First-principles data

formula  symmetry  system  method  V/N [Å³ per atom]  experimental value
wurtzite OZn  -  -  RPBE  13  volume 11.90 Å³/atom (298 K, diffraction)
NiSi2  Fm-3m, no. 225  at a pressure of 2 GPa  DFT (PBE)  13  NiSi2 (Fm-3m) at ambient pressure: volume 13.17 Å³/atom (diffraction)
Al2CuIr  P4/mmm, no. 123  -  DFT (PBEsol)  13  -
zinc-blende ZnSe  F-43m  -  DFT (PBEsol)  22  volume 22.76 Å³/atom (diffraction)